We ran r²SCAN+rVV10 on Sr2Si5N8 [Pmn21] and found that its calculated band-gap energy is 3.68 eV. Experiment gives it an optical gap of 4.4 eV (approximate, reflection spectrum). When K5AsS4Br2 [Amm2] is calculated with r²SCAN+rVV10, the crystal density is 2.41 g/cc, the ΔE vs. competing phases is 62 meV atom⁻¹ and the cohesive energy is 3.21 eV per atom. When ordered Zr0.5Ti0.5F3 [Fm-3m] is calculated with DFT-HSE06 (remark: without scattering by spins), the BTE-calculated a-axis lattice thermal conductivity κL at T = 300 K at the HSE06 level is 3.83 W m-1 K-1, the b-axis lattice thermal conductivity at 300 K (HSE06, phonon BTE) is 3.53 W m-1 K-1, the phonon thermal conductivity along c at 300 K from Boltzmann transport calculations with the HSE06 hybrid functional is 3.62 W m-1 K-1, the orientation-averaged phonon thermal conductivity at 300 K excluding phonon-isotope scattering (BTE with the HSE06 hybrid functional) is 3.68 W m-1 K-1 and the highest principal lattice thermal conductivity at 300 K from the Peierls–Boltzmann equation with the HSE06 hybrid functional is 3.88 W m-1 K-1. When Ga4As2O9 [Pbam] (temperature: 300, mass of: Ga, mass: 27.0) is calculated with Boltzmann equation in r²SCAN, with Ga's mass set to 27, the relative coherence contribution to the lattice thermal conductivity at 300 K (BTE, r2SCAN, one element's mass changed) is 11.38 %, the Γ_4ph/Γ_total of heat-carrying phonons at 300 K (r2SCAN, BTE, mass of one element changed) is 21.2 %, the mean free path above which phonons carry half of the heat at 300 K (Boltzmann transport equation, r²SCAN, altered mass for one element) is 49.0 nm, the r2SCAN phonon thermal conductivity in the a direction at 300 K from Boltzmann transport theory with one element's mass artificially altered is 4.94 W m-1 K-1, the κl,b (300 K, BTE, r2SCAN, mass substitution on one element) is 5.50 W m-1 K-1 and the lattice thermal conductivity along the c axis at 300 K (BTE, r2SCAN, one element's mass modified) is 7.54 W m-1 K-1. When AlReGe [I4mm] is calculated with G0W0 with spin-orbit coupling, the calculated band-gap energy is 0.19 eV. When Sc4SiSe3 [I4/mmm] is calculated with DFT-PBEsol, the minimum eigenvalue of the electron-phonon resistivity tensor ρe-ph at 300 K is 19.60 μΩ·cm, the resistivity anisotropy ρ_max/ρ_min is 1.60, the resistivity due to phonon scattering at 77 K, calculated with Ziman's formula is 2.77 μΩ·cm, the phonon-limited temperature coefficient of resistivity α (300 K) is 0.378 % per K, the Drude transport lifetime τtr at T = 300 K is 12.2 fs and the ħω_p (PBEsol) is 4.23 eV. We ran DFT-HSE06 on BaNb2O6 [Pbam] and found that its calculated direct band gap is 4.73 eV, its calculated band gap including spin-orbit coupling is 4.14 eV, its crystal density is 5.60 g/cc and its ΔE vs. competing phases is -52 meV atom⁻¹. Experiment gives BaNb2O6 (phase not stated) a density of 5.44 g/cm³. Experiment gives BaNb2O6 (C2221) a band gap of 3.77 eV (powder, diffuse reflectance) and a band gap of 3.84 eV (powder, diffuse reflectance). We ran DFT-PBEsol on the Ru3Si7(1 1 0) surface [Im-3m] and found that its workfunction is 4.64 eV. When chalcopyrite copper gallium telluride (temperature: 600, bands: hse06, carriers: holes, doping: 19) is calculated with strained cells' levels (r²SCAN, without spin-orbit coupling), the deformation potential E_def of the valence band is 2.2 eV. When Zn(N3)2 (zinc azide) [C2] is calculated with HSE06 with spin-orbit coupling, the calculated band-gap energy is 4.86 eV. When Mg2BO3F [Pnma] is calculated with DFT-PBEsol, the bulk modulus K is 125 GPa. When ordered Sb2Se1.5S1.5 [P21/m] is calculated with PBEsol, with HSE06's band energies, the hole momentum relaxation time is 11 fs, the absolute value of the Seebeck coefficient S at p = 10¹⁸ cm⁻³ (p-type, same model) is 510 μV K⁻¹, the valence-band DOS mass m*_DOS based on HSE06 band energies is 1.85 m_e and the product of the hole mobility and the 3/2 power of the relative DOS effective mass is 38 cm2/V·s. When SrZnO2 (strontium zinc oxide) [Pnma] is calculated with DFT-HSE06, the Δn at 193 nm (HSE06 bands) is 0.160 and the n(193 nm, HSE06) is 2.17. We ran r²SCAN+rVV10 on the Pb2SrO3(0 1 0) surface [Pnma] and found that its specific surface energy is 0.17 J/m^2. When GaOF [Pmn21] is calculated with TASK, the calculated energy difference ΔEg between the smallest direct and fundamental band gaps in TASK is 0.00 eV. We ran r²SCAN+rVV10 on Ga7AlAs8 [F-43m] and found that its magnetization M is 0.00 μ_B/atom.